Simulation summary

Calculations on Hf2P3I3 (Pm, monoclinic) (+1% biaxial strain in the (001) plane) with rev-vdW-DF2 yield an E_strain of 1.171 meV atom⁻¹ and an avg. in-plane stress (+ = tension) of 0.591 GPa.
Calculations on In2Fe3 (R-3m, rhombohedral) (+1% biaxial strain in the (0001) plane, other dimensions held) with PBEsol yield a nearest-neighbor distance averaged over all atoms of 2.538 Å, a shortest center-to-vertex distance in the Fe coordination polyhedron of 2.434 Å and a maximum first-shell bond length around iron of 2.798 Å.
With MACE-MPA-0 (machine-learned potential), we obtain for Al2Ga2AsSb3 (R3m, rhombohedral) (-0.5% biaxial strain in the (0001) plane) an E_strain of 0.496 meV atom⁻¹ and an avg. in-plane stress (+ = tension) of -0.564 GPa.
With PET-MAD-S 1.6 (machine-learned potential), we obtain for YLa3O6 (P3m1, trigonal) (+0.5% biaxial strain in the (0001) plane) an E_strain of 0.587 meV atom⁻¹ and an avg. in-plane stress (+ = tension) of 1.209 GPa.
With PBEsol, we obtain for Ga2ZnTi (P4/mmm, tetragonal) (+1.5% uniaxial strain along [001], other dimensions held) a calculated electronic band gap of 0.00 eV.
Calculations on InScYN3 (P3m1, trigonal) (+3% biaxial strain in the (0001) plane) with HSE06 yield a calculated electronic band gap of 2.31 eV.
When unstrained GaN (wurtzite, P63mc) is measured, the static permittivity is 8.9 (298 K). With PBEsol, we obtain for wurtzite GaN (P63mc) (-0.75% biaxial strain in the (0001) plane) a static ε_r of 10.2.
With LDA, we obtain for Cs3BrI2 (P4/mmm) (+1% biaxial strain in the (001) plane) a frequency of the lowest Γ-point optical mode (negative values denote imaginary frequencies) of 30.26 cm^-1.
Calculations on AlGaNSb (Pmm2, orthorhombic) with PBEsol yield a cell volume per atom of 18.2 Å³/atom.
Experiment gives unstrained FePS3 (monoclinic layered, C2/m) an ordered moment of 4.52 μB (single crystal, for Fe, 2 K, single-crystal neutron diffraction). With HSE06, we obtain for FePS3 (C2/m) (+2.4% biaxial strain in the (001) plane) (remark: not the ground state) a calculated lowest direct band-gap energy E_dir of 2.714 eV and a maximum spin magnetic moment on a single atom of 3.537 μB.
As measured, Si (Fd-3m) has a smallest direct gap of 3.43 eV (0 K, at zone centre). Calculations on 2H-Si with HSE06 yield a calculated lowest direct band-gap energy E_dir of 1.801 eV.
Calculations on Al5Co2Rh5Ti2 (P4mm, tetragonal) with PBE yield a magnetic moment of 0.03 μ_B/atom.
Calculations on La2YAlO6 (P3m1) with r²SCAN (remark: doubtful) yield an electron band mass of 0.63 m0.
Calculations on Ni3Co3FePt (P4mm, tetragonal) with MACE-MPA-0 (machine-learned potential) (remark: without LO-TO splitting) yield a highest phonon wavenumber at q = 0 (without LO–TO splitting) of 232 cm^-1.
With HSE06@PBE, we obtain for MgSn3O4 (P4mm, tetragonal) a calculated electronic band gap of 1.47 eV.
With PBEsol, we obtain for zinc-blende TiC an electron band mass of 0.51 m0.
Calculations on HfNbS4 (P-3m1, trigonal) with r²SCAN+rVV10 (remark: doubtful: it includes the strain energy of another functional's geometry) yield a formation energy per atom of -1.52 eV atom⁻¹.
Calculations on a 2D form of SnHfS2Se2 (+1.6% biaxial strain in its plane) with vdW-DF-C09 yield a DOS near E_F (about ±0.2 eV) of 0.160 states/eV per atom, an E_strain of 5.184 meV atom⁻¹ and a mean normal membrane stress (tension positive) of 1.232 N/m.
As measured, Al0.2Ga0.8N (alloy, P63mc) has a band gap of 3.81 eV (film, photoluminescence peak). Calculations on AlGa4N5 (I-4m2, tetragonal) (+1.5% biaxial strain in the (100) plane) with revPBE yield a calculated lowest direct band-gap energy E_dir of 1.727 eV.
With LDA, we obtain for Nb5TaP6 (Imm2, orthorhombic) (+2.4% biaxial strain in the (010) plane, other dimensions held) a DOS near E_F (about ±0.4 eV) of 0.296 states/eV per atom.
With PBEsol, we obtain for CrSmGe3 (P63/mmc, hexagonal) a formation energy per atom of -0.45 eV atom⁻¹.
With PBE, we obtain for Co3NiB2 (Fmm2) (+1.5% uniaxial strain along [010], other dimensions held) a nearest-neighbor distance averaged over all atoms of 2.128 Å, a shortest center-to-vertex distance in the Co coordination polyhedron of 2.132 Å and a maximum first-shell bond length around cobalt of 2.694 Å.
Calculations on LiMgN (P42/mmc) with SevenNet-l3i5+D3(BJ) (machine-learned potential) yield a cell volume per atom of 10.0 Å³/atom.
As measured, PdCo (alloy, Fm-3m) has an ordered moment of 2 μB (for Co, neutron diffuse scattering). With PBE, we obtain for L10 PdCo a DOS near E_F (about ±0.4 eV) of 1.262 states/eV per atom, a spin polarisation of the electronic states near the Fermi level of -75.45 %, a maximum spin magnetic moment on a single atom of 1.904 μB and a total energy with respect to the R-3m-ordered phase of -22.69 meV atom⁻¹.